1. Zn4TeSSe2 [Cm], +2.4% uniaxial strain along [010]: PET-OMat-S (machine-learned potential) volume 24.4 Å³/atom
2. tetragonal CrB [I41/amd]: SevenNet-l3i5 (machine-learned potential) volume 8.4 Å³/atom; vs experiment: CrB (Cmcm): volume = 8.55 Å³/atom (diffraction)
3. CdMgSe2 [#115]: SevenNet-0 (machine-learned potential) volume 28.4 Å³/atom
4. Hg4Au [#87]: r²SCAN+SOC volume 23.6 Å³/atom
5. Mn4WTi5 [#123]: DFT-HSE06 volume 13.5 Å³/atom
6. AlPd3 [#221]: DFT-HSE06 volume 14.5 Å³/atom
7. RuFeP4 [P2/m], -1% biaxial strain in the (001) plane: DFT-HSE06 volume 13.1 Å³/atom
8. Ti7Ni6 [R-3m], +1.5% biaxial strain in the (0001) plane: DFT-PBEsol volume 13.4 Å³/atom